DFT results

## SnCdMgS3 (P3m1, trigonal), under biaxial strain of +0.5% in the (11-20) plane
GGA-PBEsol results
remark: without LO-TO splitting
highest zone-center phonon frequency: 288 cm⁻¹

## ZnAu2GeS4 (I-42m, tetragonal)
GGA-PBEsol results
remark: without LO-TO splitting
highest zone-center phonon frequency: 345 cm⁻¹

## In3AuPd2 (P-3m1, trigonal)
GGA-PBEsol results
remark: without LO-TO splitting
highest zone-center phonon frequency: 145 cm⁻¹

## Hg3La2Ba (P4/mmm, tetragonal)
PET-OMAD-S (machine-learned potential) results
remark: without LO-TO splitting
highest zone-center phonon frequency: 90 cm⁻¹

## FeMgF6 (R-3, rhombohedral), under biaxial strain of +1.6% in the (0001) plane
PET-OMat-S (machine-learned potential) results
remark: without LO-TO splitting
highest zone-center phonon frequency: 526 cm⁻¹

## Zn2Sc2AsSbO2 (P4mm, tetragonal)
PET-MAD-S 1.6 (machine-learned potential) results
remark: without LO-TO splitting
highest zone-center phonon frequency: 517 cm⁻¹

## NaO2Cl (C2/c), +0.5% uniaxial strain along [001]
GGA-PBEsol results
remark: without LO-TO splitting
highest zone-center phonon frequency: 835 cm⁻¹

## Mg2Si (Fm-3m), +2% biaxial strain in the (111) plane
N12 results
remark: without LO-TO splitting
highest zone-center phonon frequency: 312 cm⁻¹
experiment: unstrained Mg2Si (Fm-3m): highest zone-centre phonon = 267 cm⁻¹ (at 300 K)

## CuPtCo (Imm2, orthorhombic)
GGA-PBEsol results
remark: without LO-TO splitting
highest zone-center phonon frequency: 235 cm⁻¹

## CrInO2 (R-3m, rhombohedral)
MACE-MPA-0 (machine-learned potential) results
remark: without LO-TO splitting
highest zone-center phonon frequency: 571 cm⁻¹

## In4SiO8 (C2/m, monoclinic)
GGA-PBEsol results
remark: without LO-TO splitting
highest zone-center phonon frequency: 864 cm⁻¹

## CuMg2I6 (C2/m, monoclinic)
r²SCAN+rVV10 results
remark: without LO-TO splitting
highest zone-center phonon frequency: 252 cm⁻¹